Simulation summary

We ran GFN1-xTB (tight binding) on a sheet of MoS2 (-1.5% uniaxial strain along a shortest lattice vector) and found that its calculated band gap is 1.34 eV. When Na₂CdF₂Cl₂ in P4/mmm, no. 123 is calculated with r²SCAN+D3(BJ), the volume is 23.4 Å³/atom. We ran DFT (PBE) on MnP-type VAs (+1% biaxial strain in the (010) plane) and found that its lattice constant a is 5.925 Å, its lattice constant b is 3.309 Å, its lattice constant c is 6.335 Å, its density is 6.730 g/cm³, its mean distance to the nearest neighbour is 2.446 Å and its shortest distance from V to its first shell of neighbours is 2.446 Å. Experimentally, VAs (Pnma) has a = 5.85, b = 3.366, c = 6.289 Å (powder X-ray diffraction, on the paper's own axes). Experimentally, unstrained VAs (Pnma) has a density of 6.28 g/cm³. We ran DFT (r2SCAN) on K2MnO3 in Cmcm and found that its largest spin moment on one atom is 2.720 μB. We ran SevenNet-0 (machine-learned potential) on CuSbC2O6 in R-3 and found that its energy of formation is -1.15 eV/atom. We ran MEAM (force field) on Fe₂Ni₅ in C2/m, no. 12 (+1.5% biaxial strain in the (001) plane) and found that its volume is 11.5 Å³/atom. We ran DFT (PBE) on Al₆N₅P in Cm, no. 8 (-1% biaxial strain in the (001) plane) and found that its mean electron mass is 0.27 m_e. We ran optB88-vdW on NiWO₄ in Cmmm, no. 65 (no spin) and found that its volume is 10.5 Å³/atom. In experiments on NiWO4 (P2/c), the volume is 10.65 Å³/atom (diffraction). We ran DFT (PBE) on GaAlAsSb in R3m, no. 160 and found that its lowest optical phonon at the zone centre (negative if imaginary) is 52.16 cm⁻¹. We ran DFT (PBEsol) on SrHfSb₂Te₂ in P4mm, no. 99 and found that its lattice constant a is 4.225 Å, its lattice constant c is 9.280 Å, its density is 7.668 g/cm³, its mean distance to the nearest neighbour is 3.044 Å, its shortest distance from Sr to its first shell of neighbours is 3.252 Å and its longest distance from Sr to its first shell of neighbours is 3.514 Å. When BiMnO₃ in R3m, no. 160 is calculated with DFT (PBE), the density is 7.983 g/cm³, the mean distance to the nearest neighbour is 2.024 Å, the lattice constant a is 5.610 Å, the lattice constant c is 7.143 Å and the mean distance from the Mn site to its 6 nearest neighbours is 2.019 Å. In the lab, BiMnO3 (perovskite) shows a density of 8.43 g/cm³ (from unit-cell volume). We ran PW91 on HgF₂ in Fm3̄m, no. 225 and found that its volume is 14.9 Å³/atom. In experiments on HgF2 (Fm-3m), the volume is 14.17 Å³/atom (diffraction). We ran DFT (PBE) on Mn₂AlB₂ MAB phase in Cmmm, no. 65 (+1% uniaxial strain along [100], other dimensions held) and found that its net moment is 0.15 μB/atom. We ran DFT (PBE) on NiHfTa2O8 in P2 (remark: doubtful) and found that its hole mass (harmonic mean over directions) is 5.069 m_e. We ran PET-OMAD-S (machine-learned potential) on Hg₄S₂SeTe in Pmmm, no. 47 and found that its energy of formation is -0.05 eV/atom. When Au₃Bi₃In₂Sn in P3m1, no. 156 is calculated with DFT (PBE), the energy of formation is -0.12 eV/atom. We ran hybrid DFT (HSE06) on TaVMoO8 in Cm (-1% uniaxial strain along [001]) and found that its calculated band gap is 2.31 eV. We ran DFT (LDA) on K2CO3 in P63/mmc and found that its calculated smallest direct gap is 3.187 eV. When Mn₂BiCl in P3m1, no. 156 (at 6 GPa) is calculated with DFT (r2SCAN), the net moment is 0.00 μB/atom. When InGaAl₂As₃Sb in P2₁, no. 4 (at 3 GPa) is calculated with DFT (PBEsol), the volume is 24.4 Å³/atom. When Zr₂NbCo in I4̄2m, no. 121 is calculated with DFT (PBE), the largest spin moment on one atom is 0.000 μB. We ran r²SCAN0 on Ba₂ZrTiO₆ in Fm3̄m, no. 225 and found that its calculated band gap is 5.06 eV. As measured, Ba2ZrTiO6 (alloy, Pm-3m) has a band gap of 3.3 eV (diffuse reflectance). We ran GW (G₀W₀@PBE) on BAl₃N₄ in P4̄3m, no. 215 and found that its calculated smallest direct gap is 4.636 eV. We ran DFT (PBEsol) on PbZnS₂ in R3̄m, no. 166 and found that its energy of formation is -0.51 eV/atom. We ran DFT (PBE) on GaAl2N3 in Immm (+1% biaxial strain in the (001) plane) and found that its static permittivity is 31.6. We ran DFT (PBEsol) on CrRuAs₂ in Pmc2₁, no. 26 (on the lattice of CrFeAs2) and found that its mean distance to the nearest neighbour is 2.375 Å and its mean distance from the Ru site to its 6 nearest neighbours is 2.457 Å. When Ga4Sb3As in Cm is calculated with revPBE (remark: doubtful: it includes the strain energy of another functional's geometry), the energy of formation is -0.20 eV/atom. When HgMg₃S₃Te in Cm, no. 8 is calculated with HSEsol, the calculated band gap is 1.72 eV. We ran PBE+D3(BJ) on SrHgPBr in Pmm2, no. 25 (+2% uniaxial strain along [010]) and found that its energy relative to the unstrained cell is 1.795 meV/atom and its uniaxial stress, positive in tension is 0.998 GPa. We ran DFT (PBEsol) on Dy2IrNi in Fm-3m (+0.5% uniaxial strain along [001]) and found that its net moment is 2.41 μB/atom. We ran DFT (PBE) on GaAlS₃ in C2/m, no. 12 and found that its density is 3.276 g/cm³, its mean distance to the nearest neighbour is 2.330 Å, its lattice constant a is 15.53 Å, its lattice constant b is 3.658 Å, its lattice constant c is 7.060 Å and its β of the conventional cell is 102.9 °. When AuGa₂ in Fm3̄m, no. 225 is calculated with optB86b-vdW, the volume is 19.3 Å³/atom. Experimentally, it has a volume of 18.57 Å³/atom (diffraction).